Simulation summary

Ta6SnSb (#200) by PET-OMAD-S (machine-learned potential) → atomic volume 18 Å³ per atom
AgSn3 (#139) by DFT (PBE) → atomic volume 26 Å³ per atom
columbium by GFN1-xTB (tight binding) → atomic volume 19 Å³ per atom; vs measured: volume 18.07 Å³/atom (diffraction)
Ge3Si (P-4m2), +4.5% uniaxial strain along [001] by SevenNet-l3i5 (machine-learned potential) → atomic volume 23 Å³ per atom
zinc monoselenide, biaxial ε_∥ = +2.25%, (001) plane by PET-MAD-S 1.6 (machine-learned potential) → atomic volume 23 Å³ per atom; vs measured: unstrained ZnSe (F-43m): volume 22.55 Å³/atom (diffraction)
In2GaN3 (P-3m1) by BLYP → atomic volume 13 Å³ per atom
CaSnN2 (R-3m) by r2SCAN meta-GGA → atomic volume 19 Å³ per atom
half-Heusler ScNiSb by DFT (PBEsol) → atomic volume 18 Å³ per atom
zircon-type hafnium(IV) silicate, P = 12 GPa by DFT (PBEsol) → atomic volume 10 Å³ per atom; vs measured: HfSiO4 (I41/amd) at ambient pressure: volume 10.73 Å³/atom (diffraction)
β-elemental tin, biaxial ε_∥ = -1%, (001) plane by r2SCAN meta-GGA → atomic volume 27 Å³ per atom; vs measured: unstrained Sn (I41/amd): volume 27.06 Å³/atom (298 K, diffraction)
indium monophosphide, biaxial ε_∥ = -1%, (110) plane by GFN1-xTB (tight binding) → atomic volume 26 Å³ per atom; vs measured: unstrained InP (F-43m): volume 25.03 Å³/atom (diffraction)
B2 cobalt monoaluminide (#221) by DFT (PBE) → atomic volume 12 Å³ per atom
CSi7 (#115) by GFN1-xTB (tight binding) → atomic volume 19 Å³ per atom
antifluorite sodium monoxide by DFT (PBE) → atomic volume 15 Å³ per atom; vs measured: volume 14.25 Å³/atom (diffraction)
Hf3ScN4 (Pm-3m) by PET-OMAD-S (machine-learned potential) → atomic volume 11 Å³ per atom
A15 Mo3Al by PET-OMAD-S (machine-learned potential) → atomic volume 15 Å³ per atom